Calculated properties

crystal & symmetry & case & method & volume per atom [Å³/atom] & experiment \\
\hline
tetragonal As2 P1 Y3 & I4/mmm, No. 139 & - & HSE06 & 24.0 & - \\
tetragonal Co4 Ge1 Mn2 Si1 & P4/mmm, No. 123 & superlattice with 1/1 periodicity & LDA & 10.7 & - \\
orthorhombic Al1 Cu1 Pd2 & Pmma, No. 51 & superlattice with 2/2 periodicity & PBEsol & 13.4 & - \\
tetragonal Au3 Hf1 Rh1 Ti1 & P4mm, No. 99 & superlattice with 1/1 periodicity & r2SCAN & 17.0 & - \\
orthorhombic Al2 As3 Ga2 P1 & Pmm2, No. 25 & - & GFN1-xTB (tight binding) & 22.5 & - \\
tetragonal Hf1 In1 N2 & P4/nmm, No. 129 & superlattice with 4/4 periodicity & r2SCAN & 12.3 & - \\
RhSi & Pnma & - & PBEsol & 13.5 & RhSi (P21/c): volume 13.04 Å³/atom (diffraction) \\
tetragonal Mo1 Rh1 & P4/mmm, No. 123 & - & PBEsol & 14.3 & - \\
monoclinic As1 Mg1 P1 Sn1 & Cc, No. 9 & - & r2SCAN & 26.2 & - \\
fluorite-type CuAl$_2$ & Fm-3m, No. 225 & - & LDA & 15.2 & CuAl2 (I4/mcm): volume 14.96 Å³/atom (diffraction) \\
orthorhombic In1 Pb1 Ti4 & Amm2, No. 38 & superlattice with 1/1 periodicity & r2SCAN & 18.8 & - \\
orthorhombic Co1 Mg1 Pt1 Si2 & Amm2, No. 38 & superlattice with 2/2 periodicity & r2SCAN & 15.1 & - \\